DFT results

NbVN2 [P-6] by PET-OMat-S (machine-learned potential) => volume 9.9 Å³/atom
TiSiO4 [#3], -1.5% uniaxial strain along [001] by DFT (PBEsol) => lowest optical phonon at the zone centre (negative if imaginary) 35.23 cm⁻¹
InGa2ScN4 [P-42m] by PW91 => computed band gap 1.79 eV
cubic VSrO3, at 12 GPa by DFT (r2SCAN) (remark: doubtful) => shear modulus (Hill average) 139.7 GPa, Young's modulus (Hill average) 347.5 GPa, elastic constant C11 411.7 GPa, elastic constant C12 133.5 GPa, elastic constant C44 140.0 GPa, largest spin moment on one atom 0.932 μB; vs measured: VSrO3 (Pm-3m) at ambient pressure: shear modulus 90 GPa, Young's modulus 224 GPa